PBEsol gives PdAuSn (F-43m, no. 216) (remark: without LO-TO splitting) an ω_max(Γ) of 165 cm^-1.

CHGNet 0.3.0 (machine-learned potential) predicts that InNi7O12 (Im-3, no. 204) (remark: without LO-TO splitting) has an ω_max(Γ) of 492 cm^-1.

r²SCAN predicts that tetragonal MgF2 (under biaxial strain of -2% in the (001) plane) (remark: without LO-TO splitting) has an ω_max(Γ) of 556 cm^-1. In the lab, unstrained MgF2 (P42/mnm) shows a highest zone-centre phonon of 515 cm⁻¹ (polarized Raman scattering at room temperature).

SevenNet-0 (machine-learned potential) gives Y3Pt2In3 (P-62m, no. 189) (remark: without LO-TO splitting) an ω_max(Γ) of 153 cm^-1.

GFN1-xTB (tight binding) predicts that Nb2Se (P4/nmm) (remark: doubtful: it relaxed to a cell whose proportions differ from the given one's by over 8%; without LO-TO splitting) has an ω_max(Γ) of 195 cm^-1.

PET-MAD-S 1.6 (machine-learned potential) predicts that Au3CuS2 (I41/amd, no. 141) (remark: without LO-TO splitting) has an ω_max(Γ) of 377 cm^-1.

PET-OMat-S (machine-learned potential) predicts that AgCu2In5 (Cm, no. 8) (remark: without LO-TO splitting) has an ω_max(Γ) of 176 cm^-1.

r²SCAN+D3(BJ) gives C7H11NO4 (P21, no. 4) (P = 1 GPa) (remark: without LO-TO splitting) an ω_max(Γ) of 3636 cm^-1.

WC predicts that a sheet of NbS2 (+2% in-plane uniaxial strain perpendicular to the shortest lattice vector) (remark: without LO-TO splitting) has an ω_max(Γ) of 396 cm^-1.

PBEsol gives Hg7Cu (I4/mmm, no. 139) (remark: without LO-TO splitting) an ω_max(Γ) of 99 cm^-1.

PET-OMat-S (machine-learned potential) gives RhRu6Pt (P-6m2, no. 187) (remark: without LO-TO splitting) an ω_max(Γ) of 233 cm^-1.

MACE-MPA-0+D3(BJ) (machine-learned potential) gives C5H5N3O (P-1, no. 2) (P = 8 GPa) (remark: without LO-TO splitting) an ω_max(Γ) of 3515 cm^-1.

SevenNet-l3i5 (machine-learned potential) predicts that Ru3CuGa4 (R-3m, no. 166) (remark: without LO-TO splitting) has an ω_max(Γ) of 199 cm^-1.

PET-OMat-S (machine-learned potential) predicts that Cr4MoN3 (P63/mmc, no. 194) (remark: not the ground state; without LO-TO splitting) has an ω_max(Γ) of 557 cm^-1.

PET-MAD-S 1.6+D3(BJ) (machine-learned potential) predicts that C10H6N4O4 (Fmmm, no. 69) (P = 1 GPa) (remark: without LO-TO splitting) has an ω_max(Γ) of 3195 cm^-1.

PET-OMat-S (machine-learned potential) predicts that CuSiF6 (R-3, no. 148) (remark: without LO-TO splitting) has an ω_max(Γ) of 659 cm^-1.

MACE-MPA-0 (machine-learned potential) predicts that Hg4BeSe2Te3 (R3m, no. 160) (remark: without LO-TO splitting) has an ω_max(Γ) of 442 cm^-1.

LDA gives nickeline (NiAs) (P63/mmc, no. 194) (under biaxial strain of +3% in the (10-10) plane) (remark: without LO-TO splitting) an ω_max(Γ) of 274 cm^-1.

PET-OMat-S (machine-learned potential) predicts that CaOsN3 (Cmcm, no. 63) (remark: without LO-TO splitting) has an ω_max(Γ) of 1396 cm^-1.

PET-OMAD-S (machine-learned potential) predicts that ScPt5Pb2 (I4/mmm) (remark: without LO-TO splitting) has an ω_max(Γ) of 236 cm^-1.

PET-MAD-S 1.6 (machine-learned potential) gives AgYPo2 (R-3m, no. 166) (remark: without LO-TO splitting) an ω_max(Γ) of 140 cm^-1.

PET-OMAD-S (machine-learned potential) gives BaRu2AsP (I4mm, no. 107) (remark: without LO-TO splitting) an ω_max(Γ) of 364 cm^-1.

HSE06 gives Zn2InAs2 (I4/mmm, no. 139) (remark: without LO-TO splitting) an ω_max(Γ) of 183 cm^-1.

rVV10 gives C8H6N2S6 (P21/c) (at 0.5 GPa) (remark: without LO-TO splitting) an ω_max(Γ) of 3079 cm^-1.